Calculated properties

r2SCAN run on B₂Al₃P₄As (space group R3m) finished: lattice constant a = 3.636 Å, lattice constant c = 45.68 Å
PBEsol run on LuOs₂ (space group P6₃/mmc) finished: lattice constant a = 5.213 Å, lattice constant c = 8.683 Å [measured: a = 5.257, c = 8.661 Å (hexagonal Laves C14, MgZn2-type, 300 K, powder XRD)]
PBE run on NaLiPt₄ (space group F4̄3m) finished: lattice constant a = 7.502 Å
PBEsol run on Sc₃Al₂N₅ (space group C2/m), Si substitutional on N (next to 4 Al and 2 Sc), 1/15 substitution finished: lattice constant a = 10.42 Å, lattice constant b = 3.101 Å, lattice constant c = 7.612 Å, mean distance from the doped site to its 6 nearest neighbours = 2.387 Å, change in volume per atom = 6.052 %
PBE run on In₅BN₆ (space group Cm) finished: lattice constant a = 5.859 Å, lattice constant b = 10.27 Å, lattice constant c = 5.833 Å
PBEsol run on CoFe (space group Cmmm) finished: lattice constant a = 2.777 Å, lattice constant b = 3.980 Å, lattice constant c = 3.938 Å, density = 8.755 g/cm³, mean distance to the nearest neighbour = 2.410 Å, shortest distance between two atoms = 2.410 Å [measured: CoFe (phase not stated): density = 8.3 g/cm³ (Permendur, nominal 50% Co)]
PBE run on FePtPdNi (space group Pmmm), Ge substitutional on Ni, with 12.5% germanium finished: lattice constant a = 3.643 Å, lattice constant b = 3.877 Å, lattice constant c = 3.903 Å, mean distance from the doped site to its 12 nearest neighbours = 2.728 Å, change in volume per atom = 0.914 %
PBE run on PdIn (space group P4/mmm), Hg substituting for In, under +1% of biaxial strain in the (001) plane, 25% Hg finished: lattice constant a = 3.339 Å, lattice constant c = 3.256 Å, mean distance from the doped site to its 8 nearest neighbours = 2.868 Å, change in volume per atom = -0.070 %